{"compound": "LaGeSi", "space_group": "I-4m2, No. 119", "method": "GGA-PBE", "N(E) within ~0.2 eV of EF [states/eV per atom]": 0.434}
{"compound": "TiMo3N4", "space_group": "P-6m2, No. 187", "system": "+2% biaxial strain in the (11-20) plane", "method": "PET-MAD-S 1.6 (machine-learned potential)", "energy difference ΔE with respect to the unstrained lattice [meV/atom]": 13.32, "average of the two in-plane principal stresses (tension taken as positive) [GPa]": 10.61}
{"compound": "L12 Fe3Pt", "space_group": "Pm-3m", "method": "vdW-DF-cx", "elastic tensor component C12 [GPa]": 164.9, "elastic tensor component C44 [GPa]": 95.86, "maximum local spin moment [μ_B]": 2.596, "Voigt-Reuss-Hill Poisson ratio ν_VRH": 0.381, "experimental value": "ordered moment 2.7 μB (for Fe)"}
{"compound": "MgFe2O4 (magnesium ferrite)", "space_group": "I41/amd, No. 141", "method": "GGA-PBEsol", "density ρ [g/cc]": 4.494, "mean distance to the closest neighbouring atom [Å]": 1.981, "a-axis length [Å]": 5.858, "lattice parameter c [Å]": 8.612, "average distance from the Mg site to its 4 nearest neighbors [Å]": 1.979, "experimental value": "MgFe2O4 (cubic, Fd-3m): density 4.52 g/cm³"}